At the DFT-PBEsol level, Ti2Ni (space group Fd-3m) (+2.4% uniaxial strain along [001], other dimensions held) shows an average nearest-neighbor distance of 2.519 Å, a shortest center-to-vertex distance in the Ti coordination polyhedron of 2.461 Å and a longest Ti–neighbour distance in the first coordination sphere of 3.022 Å.
At the PET-OMat-S+D3(BJ) (machine-learned potential) level, K2Ag2SeTe (space group P4mm) (+0.8% uniaxial strain along [001]) shows an average volume per atom of 27.2 Å3/atom.
According to HSE06@PBE, demicheleite-(Cl) (bismuth sulfide chloride) (+1.5% uniaxial deformation along [001]) has a calculated E_g of 2.46 eV. Measurements on unstrained BiSCl (Pnma) find a band gap of 1.89 eV (experimental value quoted from Springer Materials).
According to HSE06@PBE, Zn2PbTe3 (space group P3m1) has a calculated min. direct gap of 1.813 eV.